DFT results

[r2SCAN meta-GGA] Sc2GeO5 (C2/c): ΔHf = -3.1 eV/atom
[r2SCAN meta-GGA] Al17P18H3 (R3m): ΔHf = -0.6 eV/atom
[r2SCAN+rVV10] BiV3O9 (C222_1): ΔHf = -2.3 eV/atom
[r2SCAN meta-GGA] NH4In4I5 (P-4): ΔHf = -0.5 eV/atom
[r2SCAN meta-GGA] CeIr3B (Cm): ΔHf = -0.7 eV/atom
[HSE06+D3] geikielite (magnesium titanium trioxide) (R-3): ΔHf = -3.1 eV/atom; vs experiment: formation enthalpy -1570 kJ/mol (298 K, Kubaschewski's thermochemical tables)
[DFT-LDA] ZrNi4As2 (P4_2/mnm): ΔHf = -0.6 eV/atom
[r2SCAN meta-GGA] KIr6GeAs3 (P-6m2): ΔHf = -0.2 eV/atom
[r2SCAN+rVV10] Mg3Tl2Sn3As8 (P-42m): ΔHf = -0.3 eV/atom
[r2SCAN+rVV10] Cs6Ag3Ta2SbTe12 (C2/c): ΔHf = -0.7 eV/atom
[r2SCAN+rVV10] CaBe2As2 (P-3m1): ΔHf = -0.8 eV/atom
[r2SCAN meta-GGA] Ni6SnSb (Pmm2): ΔHf = -0.1 eV/atom
[r2SCAN+rVV10] MgRu3Os3Al2Si7 (P-1): ΔHf = -0.6 eV/atom
[r2SCAN+U] AgMg8Ni15O24 (Cm): ΔHf = -1.8 eV/atom
[r2SCAN+U] Y18FeMo5O36 (P-3): ΔHf = -3.5 eV/atom
[r2SCAN+D4] Yb(OH)2 (P-3m1): ΔHf = -2.0 eV/atom
[r2SCAN meta-GGA] TiNbN2 (P6_3/mmc): ΔHf = -1.6 eV/atom
[r2SCAN+D4] BiPtTe (P2_1/m): ΔHf = -0.3 eV/atom
[r2SCAN meta-GGA] CsTa2WTeSe3S2 (P1): ΔHf = -1.0 eV/atom
[GGA-PBEsol] CsRbSc4Hf6N12 (P2/m): ΔHf = -1.7 eV/atom
[r2SCAN meta-GGA] CaMg3AlO4N (R3m): ΔHf = -2.6 eV/atom
[r2SCAN+rVV10] MoO3-II (P21/m): ΔHf = -2.1 eV/atom; vs experiment: MoO3 (orthorhombic, Pnma): formation enthalpy -745 kJ/mol (298 K)
[r2SCAN meta-GGA] Ti3Si2B2 (P-3m1): ΔHf = -0.8 eV/atom
[HSE06 hybrid DFT] Al4SiC4 (P6_3mc): ΔHf = -0.1 eV/atom
[r2SCAN+rVV10] NaLiZnGa2Te5 (P2_12_12_1): ΔHf = -0.6 eV/atom
[r2SCAN+D4] Bi2HgO4 (C2/m): ΔHf = -1.1 eV/atom
[r2SCAN+rVV10] RbKTl2Te4 (I422): ΔHf = -0.7 eV/atom
[r2SCAN meta-GGA] YCo3 (R-3m): ΔHf = -0.1 eV/atom
[r2SCAN+rVV10] AcO (P3m1): ΔHf = -3.0 eV/atom
[HSE06+D3] WO2(SeO4) (P21/c): ΔHf = -1.2 eV/atom
[r2SCAN meta-GGA] Na2CuP (Cmcm): ΔHf = -0.5 eV/atom
[r2SCAN meta-GGA] Ta2Ru3 (I4/mmm): ΔHf = -0.3 eV/atom